compound; space group; functional; cell volume per atom [Å³ per atom]; experimental value
Hg3Ga4Se9; C2; r²SCAN+rVV10; 25.6; -
LaAu3Al2; P6/mmm; PBE; 20.5; -
SrEu(CO3)2; P3m1; r²SCAN+rVV10; 12.6; -
Sr2CuO2F2; Cmce; r2SCAN; 14.2; -
stannous sulfate; P2_1/m; r²SCAN+rVV10; 14.5; SnSO4 (Pnma): volume = 13.87 Å³/atom (diffraction)
rhombohedral Mn5Al8; -; r2SCAN; 14.3; -
SrF4; P4/nmm; HSE06; 15.9; -
Cd2Si7P7Te2; P-3; r²SCAN+rVV10; 24.0; -
Ag2BaHg2O4; P4/nbm; r2SCAN; 18.3; volume = 18.11 Å³/atom (diffraction)
Cs2LuCl5; Cmcm; PBE; 39.2; -
MgNiAl4S8; R3m; r2SCAN; 18.2; -
LaPI; P21/c; r²SCAN+rVV10; 30.4; -
Cd3FeO5; P1; r²SCAN+U; 13.7; -
Ba2AuSbO3; P3m1; r²SCAN+rVV10; 26.6; -
lead aluminate; P6_3; PBE; 15.6; PbAl2O4 (P1): volume = 14.14 Å³/atom (diffraction)
Pt2AlIBr6; P-1; r²SCAN+D4; 33.1; -
ScIr3B2; P6/mmm; PBE; 13.5; -
CeThN3; C2/m; r2SCAN; 15.2; -
Li2NiFe3F12; P2; r²SCAN+U; 11.0; -
bismuth tribromide; P4_2/m; r²SCAN+D4; 30.9; BiBr3 (C2/m): volume = 36.37 Å³/atom (diffraction)
V20B6C3; Amm2; r2SCAN; 10.7; -
NbVCl6; Fdd2; PBE; 25.4; -
MgScS2; R-3m; r2SCAN; 17.7; -
Mn2VO4; Cm; r²SCAN+U; 11.2; -
RbMnF5; C2/c; r²SCAN+U; 15.4; -
LiSnF3; P63mc; HSE06+D3; 13.4; -
KSiN2H; Cmce; r²SCAN+rVV10; 12.1; -
BaMgZn; Pnma; PBE; 30.7; -
Y3O4Cl; Cmcm; r2SCAN; 17.0; -
GaAlSb2; P-4m2; HSEsol; 28.4; -
Cd2VO3(PO4); Cm; r²SCAN+U; 13.3; -
Tl2PbSnS4; P21; r²SCAN+rVV10; 27.0; -